Calculated properties

Task: estimate the mBJ result for Sr₃As₂O₈ (No. 166).
Answer: theoretical minimum vertical band gap 6.331 eV

Q: What does r²SCAN give for MgTi2O4 (Cmcm) (+3% biaxial strain in the (001) plane)?
A: The cell volume per atom is 10.2 Å3/atom.

Task: estimate the r²SCAN+D3(BJ) result for C7H5AtO2 (P21).
Answer: formation energy from the elements -0.21 eV/atom

Task: estimate the rev-vdW-DF2 result for AlB₃N₄ (No. 8).
Answer: unit cell dimension a 5.821 Å, lattice parameter b 2.603 Å, length of lattice vector c 9.180 Å, crystallographic density Dx 2.803 g/cm3, mean nearest-neighbour distance 1.517 Å and lattice angle β of the conventional cell 100.4 degrees

Task: estimate the PBEsol result for PdCo₂PtGe₂ (No. 38) (pressurized to 3 GPa).
Answer: cell volume per atom 13.2 Å3/atom

Q: What does r²SCAN-L give for cubic potassium tantalum oxide (biaxially strained by -0.5% in the (110) plane) (remark: doubtful)?
A: The orientationally averaged effective hole mass (harmonic average) is 1.549 m_0.

Task: estimate the SevenNet-l3i5 (machine-learned potential) result for molybdenum iron boride (No. 127) (biaxially strained by +1.6% in the (110) plane).
Answer: cell volume per atom 10.7 Å3/atom
When unstrained Mo2FeB2 (P4/mbm) is measured, the volume is 10.60 Å³/atom (diffraction).

Q: What does r²SCAN+rVV10 give for SnMoSe₄ (No. 8) (pressurized to 8 GPa)?
A: The unit cell dimension a is 11.52 Å, the lattice parameter b is 3.410 Å, the length of lattice vector c is 6.403 Å, the crystallographic density Dx is 7.167 g/cm3, the mean nearest-neighbour distance is 2.545 Å and the minimum distance from Sn to its nearest neighbors is 2.703 Å.

Task: estimate the r²SCAN result for dizirconium silicide (No. 140).
Answer: cell volume per atom 19.4 Å3/atom
Measurements on it find a volume of 19.39 Å³/atom (diffraction).

Task: estimate the r²SCAN result for ThRhAs (No. 216).
Answer: theoretical minimum vertical band gap 0.880 eV

Q: What does PBEsol give for SbFeO₃ (No. 62) (remark: not the ground state; doubtful)?
A: The cell volume per atom is 11.2 Å3/atom.

Q: What does r²SCAN give for Fe₂CoPd (No. 65) (biaxially strained by +1% in the (001) plane)?
A: The magnetic moment is 1.99 μ_B/atom.